{"formula": "LiAg3HfTe4", "sg": "P-43m, cubic", "xc": "r2SCAN+rVV10", "atomic volume [Å³ per atom]": 29.7}
{"formula": "La2Bi4Sn6O21", "sg": "Fdd2", "xc": "DFT-r2SCAN", "atomic volume [Å³ per atom]": 14.0}
{"formula": "Cd3Al2Sn3As8", "sg": "I-43m, cubic", "xc": "r2SCAN+rVV10", "atomic volume [Å³ per atom]": 26.7}
{"formula": "NaLa4As2Te3", "sg": "R-3m, rhombohedral", "xc": "DFT-r2SCAN", "atomic volume [Å³ per atom]": 32.5}
{"formula": "Pt6Si5", "sg": "P21/m", "xc": "DFT-r2SCAN", "atomic volume [Å³ per atom]": 15.3}
{"formula": "Sr2IrO4", "sg": "Cmce", "xc": "SCAN", "atomic volume [Å³ per atom]": 13.8, "measured": "Sr2IrO4 (I41/acd): volume = 13.89 Å³/atom (diffraction)"}
{"formula": "Fe26Pt3", "sg": "R3m, rhombohedral", "xc": "DFT-r2SCAN", "atomic volume [Å³ per atom]": 12.5}
{"formula": "α-silver(II) sulfate", "sg": "C2/c, monoclinic", "xc": "DFT-r2SCAN", "atomic volume [Å³ per atom]": 13.1}
{"formula": "CaZn15S16", "sg": "P3m1", "xc": "r2SCANh", "atomic volume [Å³ per atom]": 20.2}
{"formula": "NaCu3HfSnO6", "sg": "C2", "xc": "DFT-r2SCAN", "atomic volume [Å³ per atom]": 13.4}
{"formula": "Ni6VO8", "sg": "Fm-3m, cubic", "xc": "r2SCAN+U", "atomic volume [Å³ per atom]": 9.7}
{"formula": "Hf9ZrInGa3C6Sb", "sg": "P3m1, trigonal", "xc": "DFT-r2SCAN", "atomic volume [Å³ per atom]": 16.3}